r2SCAN+D3(BJ) run on beta-molybdenum disilicide (space group P6₂22, #180) finished: volume = 13.1 Å³/atom [lab value: MoSi2 (I4/mmm): volume = 13.42 Å³/atom (diffraction)]
DFT (PBE) run on rock salt calcium selenide finished: volume = 26.4 Å³/atom
DFT-LDA run on CuCrSe₂ (copper chromium diselenide) (space group R3m, #160) finished: volume = 17.7 Å³/atom [lab value: volume = 18.89 Å³/atom (diffraction)]
rigid-ion Morse (force field) run on barium strontium tin oxide Ba₃SrSn₄O₁₂ (space group P4̄2m, #111) (remark: doubtful) finished: volume = 13.9 Å³/atom
PET-OMAD-S+D3(BJ) (machine-learned potential) run on Cs4Pb4BrCl11 (space group Pm) finished: volume = 30.9 Å³/atom
MACE-MPA-0 (machine-learned potential) run on SiC₂O₆ (space group C222, #21) finished: volume = 10.2 Å³/atom
r2SCAN meta-GGA run on Sn₂Si₃Ge₁₁ (space group Pm, #6) finished: volume = 23.7 Å³/atom
DFT (PBEsol) run on SnPb₂SeTe₂ (space group P3̄m1, #164) finished: volume = 30.9 Å³/atom
DFT (PBE) run on beta-Mn2V2O7 (space group C2/m) finished: volume = 12.6 Å³/atom [lab value: volume = 12.85 Å³/atom (diffraction)]
DFT (PBE) run on La2CuSi (space group P4/mmm) finished: volume = 24.9 Å³/atom
r2SCAN meta-GGA run on CdHgSeTe (space group P3m1) finished: volume = 32.3 Å³/atom
PW91 run on cadmium zinc oxide CdZnO₂ (space group P4/mmm, #123) finished: volume = 12.0 Å³/atom
AM05 run on SnSi₂O₆ (space group C2, #5) finished: volume = 13.7 Å³/atom
r2SCAN meta-GGA run on Ge3Sb2S3Te3 (space group Cm) finished: volume = 28.4 Å³/atom
MACE-MPA-0 (machine-learned potential) run on CaZrO3 (space group P3m1) finished: volume = 13.0 Å³/atom [lab value: CaZrO3 (Pm-3m): volume = 12.99 Å³/atom (diffraction)]
SCAN run on Si4GeC3 (space group P-43m) finished: volume = 12.7 Å³/atom